Crystal, Space group, System, Theory, Remark, Calculated band gap [eV], lab value
SnW2S5Te, Cm, -, optPBE-vdW, -, 0.21, -
thallium hexafluoroantimonate, C2/m, "+1% biaxial strain in (001), no Poisson relaxation", LDA, -, 4.10, -
In3V2Nb, C2/m, -, r2SCAN-L, -, 0.00, -
dihafnium sulfide, P6_3/mmc, under biaxial strain of -1.5% in the (0001) plane, GW (G₀W₀@PBEsol), -, 0.00, -
Ti2AgIn, P4/mmm, -, r²SCAN, -, 0.00, -
CdMgS2, R3m, under biaxial strain of +1.5% in the (0001) plane, HSE, -, 2.94, -
MoTa4Ti, C2/m, "ε = +1.5% along [100], all other strain components zero", r²SCAN, -, 0.00, -
Au4SnSiBi4, Pm, "+1.5% biaxial strain in (001), no Poisson relaxation", HSE, -, 0.00, -
Al2SrTe4, I422, under biaxial strain of -1.5% in the (001) plane, r2SCAN+D3(BJ), -, 1.89, -
RhPrSi, P4/nmm, -, MS-B86bl, 4f levels left out, 0.00, -
PbSrCl4, R-3m, "(1,1) superlattice", HSE, -, 5.35, -
Ti3S2O4, C2/m, -, HSE06+D3(BJ), -, 2.21, -
SiGeN2O, P1, under biaxial strain of +1.5% in the (001) plane, GGA-PBEsol, -, 3.30, -
Sc3GaAl2N6, P-3m1, -, LDA, -, 0.85, -
lithium peroxide, P-6m2, -, r2SCAN0, -, 5.27, "LiO (P63/mmc): optical gap = 3.0 eV (powder, 295 K, UV/Vis diffuse reflectance)"
YLaO2, R-3m, -, r²SCAN, -, 0.00, -